DFT results

LAK gives KLiAgVO4 (space group I-4, tetragonal) (remark: doubtful: it includes the strain energy of another functional's geometry) a formation energy referenced to the I-42m phases of KAg2VO4 and KLi2VO4 of -19.65 meV per atom.
DFT-PBEsol gives YCu4 (001) (space group I4/mmm, tetragonal) (slab thickness = 8.9 Å) a surface energy per unit area of 1.31 J m-2.
DFT-PBEsol predicts that Hf5N4 (10-11) (space group R-3m, rhombohedral) (slab thickness = 8.2 Å) has an E_vac − E_F of 3.93 eV.
BEEF-vdW predicts that iodine replacing tellurium (I_Te) (site 2 of 3) in HfPd2Te6 (space group P-3m1, trigonal) (1 of 24 replaced) has a N(E) within ~0.4 eV of E_F of 0.507 states/eV per atom.
hybrid DFT (HSE06) gives gallium replacing arsenic (Ga_As) in ZrNi5As (space group P4/mmm, tetragonal) (1 of 4 replaced) a N(E) within ~0.4 eV of E_F of 0.268 states/eV per atom.
hybrid DFT (HSE06) predicts that Pb4SnSSe4 (100) (space group I4/m, tetragonal) (slab thickness = 9.5 Å) has an ionization potential (IP) of 4.86 eV.
DFT-PBEsol predicts that CuAuAg3 (space group C2/c, monoclinic) (remark: doubtful: the k-mesh, or the interpolation on it, may be too coarse) has a N(E) within ~0.4 eV of E_F of 0.267 states/eV per atom.
DFT (LDA) predicts that BeAg2I4 (101) (space group I-42m, tetragonal) (slab thickness = 11.2 Å) has an ionization potential (IP) of 6.18 eV.
In experiments on Pt3Al (P4/mbm), a = 5.465, c = 7.804 Å (GaPt3 type, powder XRD with LaB6 standard). In experiments on Pt3Al (phase not stated), the density is 17.453 g/cm³ (X-ray). DFT-PBEsol gives tetragonal Pt3Al (space group P4/mbm, tetragonal) a lattice parameter a of 5.452 Å, a c-axis length of 7.832 Å, a mass density of 17.47 g/cc, an average nearest-neighbor distance of 2.608 Å and a mean interatomic distance between platinum and its 12 nearest neighbouring atoms of 2.755 Å.
hybrid DFT (HSE06) predicts that TiVInC (11-20) (space group P63mc, hexagonal) (slab thickness = 6.1 Å) has a calculated band gap of 0.00 eV.
r²SCAN+rVV10 predicts that a neutral niobium antisite on the tellurium site (Nb_Te) in Nb3Te2 (space group I4/mmm, tetragonal) (simulation box of 25 atoms) has a N(E) within ~0.4 eV of E_F of 0.610 states/eV per atom.
DFT (r2SCAN) gives MgCd2Hg2Se5 (100) (space group I-4m2, tetragonal) (slab thickness = 8.6 Å) a surface energy per unit area of 0.31 J m-2.
hybrid DFT (HSE06) gives iridium replacing cobalt (Ir_Co) in ZrCo4Au (space group F-43m, cubic) (1 of 16 replaced) a substitution energy of -0.77 eV.
PET-OMat-S (machine-learned potential) gives Cs4ZnCdSb2H2 (space group Pm) a bulk modulus of 12 GPa.
N12 predicts that CoPtSn8 (space group C222, orthorhombic) (remark: doubtful) has a formation energy referenced to the Ccce phases of PtSn4 and CoSn4 of 0.125 meV per atom.
r²SCAN+SOC predicts that a neutral lanthanum antisite on the platinum site (La_Pt) (site 2 of 5) in La2Pt8P (space group Cm, monoclinic) (simulation box of 33 atoms) has a N(E) within ~0.4 eV of E_F of 0.486 states/eV per atom.
BLYP predicts that TaPd8 (100) (space group I4/mmm, tetragonal) (slab thickness = 4.1 Å) has an E_vac − E_F of 4.27 eV.
DFT (r2SCAN) gives the (11-20) surface of MgSc2Au4In (space group R-3m) (9.4 Å film) a N(E) within ~0.2 eV of E_F of 0.596 states/eV per atom.
DFT (r2SCAN) gives UPtSn (space group P-62m, hexagonal) a N(E) within ~0.2 eV of E_F of 0.835 states/eV per atom, a spin polarization near the Fermi level of 62.04 % and a largest on-site spin moment of 2.628 μB.
SCAN+rVV10 gives a neutral calcium vacancy defect (Vac_Ca) in RbKCaH4 (space group I4mm, tetragonal) (35-atom cell, μ_i = μ_i(pure element)) (remark: doubtful: it includes the strain energy of another functional's geometry) an E_form of 7.28 eV.
DFT (r2SCAN) gives Cr substituting for Mn in MnPtSe4 (space group C2/m) (1 in 6) (remark: not the ground state; doubtful: the moment doesn't fit the electron count, so bands are partly filled on this k-mesh) a net spin magnetization integrated over the cell of 17.74 μB and a largest on-site spin moment of 3.450 μB.
SOGGA11 predicts that the neutral germanium self-interstitial (Ge_i) in Ca6GeO8 (space group Fm-3m, cubic) (simulation box of 30 atoms) has a net spin magnetization integrated over the cell of 0.000 μB and a largest on-site spin moment of 0.000 μB.
r²SCAN+D3(BJ) predicts that fluorine replacing oxygen (F_O) in Ba2ZrSnO6 (space group I4/mmm, tetragonal) (1 of 18 replaced) (remark: doubtful) has a net spin magnetization integrated over the cell of 1 μB and a largest on-site spin moment of 0.180 μB.
DFT-PBEsol gives Pt substituting for Cu in B2 PdCu (space group Pm-3m) (1 in 16) a substitution energy of 0.49 eV.